According to vdW-DF2, Yb4Bi2O [I4/mmm] has an extinction coefficient at 193 nm of 1.701.

At the r2SCAN level, strontium calcium magnesium sulfide (SrCa₄MgS₆) [No. 12] shows a formation energy of -2.29 eV/atom.

In experiments on PdCu (Pm-3m), the volume is 13.34 Å³/atom (diffraction). At the LDA level, B2 PdCu [Pm-3m] shows a volume of 12.6 Å³/atom.

At the PET-OMat-S (machine-learned potential) level, ZrRuCoAl [F-43m] shows a lowest optical phonon at the zone centre (negative if imaginary) of 210.5 cm⁻¹.

According to HSE06, potassium aluminate (KAlO₂) [No. 61] (-0.8% biaxial strain in the (001) plane) has a mean electron effective mass of 0.43 m_e.

According to PBEsol, Cr8Pt [I4/mmm] has an elastic constant C33 of 415.2 GPa, an elastic constant C44 of 94.61 GPa, a Poisson's ratio (Hill average) of 0.346, a longitudinal speed of sound in a polycrystal of 6.431 km/s, a transverse speed of sound in a polycrystal of 3.121 km/s and an elastic Debye temperature of 459.8 K.

As measured, V3Pb (Pm-3n) has a volume of 15.04 Å³/atom (diffraction). According to r2SCAN, V₃Pb intermetallic [No. 63] has a volume of 16.0 Å³/atom.

At the LDA level, ScB₃N₄ [No. 215] (P-43m order) shows a volume of 7.6 Å³/atom.

According to vdW-DF3-opt1, Ti₂MoGa₂ intermetallic [No. 127] has a formation energy of -0.38 eV/atom.

Measurements on Bi2WO6 (Pca21) find a volume of 13.55 Å³/atom (diffraction). At the MACE-MPA-0 (machine-learned potential) level, bismuth tungstate (Bi₂WO₆) [No. 41] shows a volume of 14.6 Å³/atom.

According to MACE-MPA-0 (machine-learned potential), TaAg₆Al₅ intermetallic [No. 65] has a volume of 17.1 Å³/atom.

At the MS-B86bl level, palladium germanide (Pd₃Ge) [No. 140] (at 9 GPa) (remark: doubtful: the average over energy may be far from the value at the Fermi level itself, and can even change the other way) shows a density of states within about 0.4 eV of the Fermi level of 0.308 states/eV per atom.

At the LDA level, AuPF₆ [No. 225] shows a calculated smallest direct gap of 1.209 eV.

At the PBEsol level, tantalum niobium tungsten carbide (TaNb₆WC₄) [No. 156] (+0.5% biaxial strain in the (0001) plane) shows a volume of 13.7 Å³/atom.

According to r²SCAN+rVV10, scandium silver molybdenum oxide (ScAgMo₂O₈) [No. 164] has a volume of 15.3 Å³/atom.

At the PBEsol level, Sn5C3Ge2 [P3m1] (+2.25% shear strain between [1-100] and [11-20]) (remark: doubtful) shows a density of states within about 0.2 eV of the Fermi level of 0.176 states/eV per atom and an energy relative to the unstrained cell of 1.597 meV/atom.